We ran r2SCAN+D4 on GeCl3F (No. 14) and found that its V/N is 26.7 Å^3/atom.
We ran r2SCAN+D4 on SbO2H5Cl6 (No. 15) and found that its V/N is 17.4 Å^3/atom.
When PdAu2In3 (No. 63) is calculated with r2SCAN, the density is 11.58 g/cm³, the cohesive energy of the solid is 3.36 eV/atom and the electronic DOS g(EF) is 0.321 per eV per atom.
We ran r2SCAN on KTlSeO3 (No. 173) and found that its V/N is 20.1 Å^3/atom.
We ran r2SCAN+rVV10 on LaP3O9·3H2O (No. 174) and found that its magnetic moment per atom is 0.00 μ_B/atom.
We ran HSE06 on Rb3P7 (R3c) and found that its magnetic moment per atom is 0.00 μ_B/atom.
When CsRb3Au4 (No. 221) is calculated with PBE, the V/N is 46.9 Å^3/atom.
We ran HSEsol on Sr2ZnWO6 (I4/m) and found that its magnetic moment per atom is 0.00 μ_B/atom.
We ran PBE on semi-Heusler MnCuSb and found that its density is 7.06 g/cm³, its energy relative to the most stable decomposition products is 115 meV/atom, its cohesive energy of the solid is 3.26 eV/atom and its electronic DOS g(EF) is 0.16 per eV per atom.
When K2TaNbO6 (No. 160) is calculated with r2SCAN, the enthalpy of formation is -2.85 eV/atom.
We ran r2SCAN on LiPtSn4 (No. 140) and found that its theoretical energy band gap is 0.00 eV.
We ran PBE on Ta5RuB4 (No. 25) and found that its enthalpy of formation is -0.70 eV/atom.
When Ti2Pt3 (I41/a) is calculated with PBE, the V/N is 15.7 Å^3/atom.
We ran r2SCAN+rVV10 on K2Ni3S4 (No. 69) and found that its magnetic moment per atom is 0.00 μ_B/atom.
When dolomite-type CaSn(BO3)2 is calculated with TASK, the theoretical energy difference ΔEg between the smallest direct and fundamental band gaps in TASK is 0.43 eV.
We ran r2SCAN+rVV10 on Ag2ReCl6 (R-3) and found that its V/N is 22.5 Å^3/atom. In the lab, Ag2ReCl6 (R-3) shows a volume of 23.19 Å³/atom (293 K, diffraction).